formula & space group & system & functional & remark & theoretical smallest direct gap [eV] & expt. \\
\hline
CdI2-type MgI$_{2}$ & P$\bar{3}$m1 & biaxially strained by -1.6% in the (0001) plane & GW (G0W0 from PBE) & - & 5.522 & - \\
spinel ZnGa$_{2}$O$_{4}$ & - & - & PBEsol & - & 2.503 & - \\
Ag$_{3}$AsS$_{3}$ & C2/c & -1% uniaxial strain parallel to [001] & HSE06@PBE & - & 2.753 & unstrained Ag3AsS3 (R3c): smallest direct gap = 2.17 eV (optical absorption) \\
2H-WSe$_{2}$ & - & -3.6% uniaxial strain parallel to [0001] & optB88-vdW & - & 1.369 & unstrained WSe2 (2H, P63/mmc): smallest direct gap = 1.71 eV (77 K, A exciton transition energy, exciton binding not added) \\
Rb$_{2}$Cs$_{2}$PBr & R$\bar{3}$m & - & LDA & doubtful: the gap is so narrow that the bands may be crossed or inverted & 0.325 & - \\
fluorite TiO$_{2}$ & Fm$\bar{3}$m & - & SCAN & - & 2.253 & TiO2 (anatase, I41/amd): smallest direct gap = 3.5 eV \\
ordered Y$_{2}$In$_{2}$Al$_{0.5}$Ga$_{0.5}$N$_{5}$ & Pm & - & PBEsol & - & 1.591 & - \\
ordered Rb$_{0.5}$Li$_{0.5}$SnCl$_{3}$ & P4/mmm & at 3 GPa & HSE06@PBE & - & 0.831 & - \\
PbCd4S5 & C2/m & - & HSE06 & - & 2.451 & - \\
CdSnO$_{2}$ & - & free-standing 2D crystal, at the lattice parameters of PbSnO$_{2}$ & HSE06@PBE & - & 2.133 & - \\
Cs$_{2}$LiInCl$_{6}$ & P4/mmm & biaxially strained by -0.8% in the (001) plane & HSE06@PBE & - & 2.526 & - \\
ordered Na$_{0.5}$Li$_{1.5}$CO$_{3}$ & C2/m & at 8 GPa & HSE06@PBE & - & 6.713 & - \\
AlGa5N6 & Cm & - & PBE & - & 2.243 & - \\
MgPbO$_{2}$ & P4/nmm & - & r²SCAN+rVV10 & - & 2.267 & - \\
LiBaP & P$\bar{6}$2m & biaxially strained by +1.6% in the (0001) plane & HSE06 & - & 1.365 & - \\
w-InN & - & biaxially strained by -3.6% in the (11$\bar{2}$0) plane & LAK & - & 0.463 & unstrained InN (P63mc): band gap = 0.7 eV (300 K, direct) \\
InSb3Se3Te3 & R3m & - & PBE0 & - & 1.184 & - \\
TiSiO$_{4}$ & Cmmm & at the lattice parameters of GeSiO$_{4}$ & revPBE & - & 1.226 & - \\
MgCu$_{2}$O$_{4}$ & I4$_{1}$/a & at 1.5 GPa & PBE & - & 0.749 & - \\
ordered Ge$_{2.5}$Si$_{0.5}$N$_{4}$ & R$\bar{3}$m & biaxially strained by +3% in the (0001) plane & HSE06@PBE & - & 2.843 & - \\
ordered HfGe$_{0.5}$Si$_{0.5}$O$_{4}$ & Cmm2 & at the lattice parameters of Pb$_{2}$GeSiO$_{8}$ & optB86b-vdW & - & 1.963 & - \\
ordered ZnSe$_{0.5}$Te$_{0.5}$ & Pm & - & r2SCAN & - & 1.497 & ZnSe0.5Te0.5 (alloy, F-43m): band gap = 2.12 eV \\
ordered AlAs$_{0.75}$Sb$_{0.25}$ & R3m & - & PBEsol0 & - & 1.883 & - \\
Na3B2Ta2NbO12 & Amm2 & - & rSCAN & - & 2.675 & - \\
HfTiSe6 & - & sheet & HSE06 & - & 0.684 & - \\
1T-HfS$_{2}$ & - & biaxially strained by -0.5% in the (0001) plane & PBE0 & - & 3.393 & - \\
Cd$_{3}$S$_{2}$Se & C2 & at the lattice parameters of Hg$_{3}$S$_{2}$Se & PBE+D3(BJ) & doubtful & 0.383 & - \\
HfWO$_{5}$ & Cc & - & PBE & - & 2.287 & - \\
ilmenite-type ZnGeO$_{3}$ & R$\bar{3}$ & at 4.5 GPa & HSE06 & - & 4.658 & - \\
ordered In$_{0.75}$Ga$_{0.25}$Se & P3m1 & biaxially strained by +1% in the (0001) plane & HSE06@PBE & - & 0.774 & - \\
SrAgAs & P63/mmc & - & HSE06+D3(BJ) & - & 0.670 & - \\
MgZnHgTe$_{3}$ & Imm2 & biaxially strained by +2% in the (001) plane & SCAN & - & 0.809 & - \\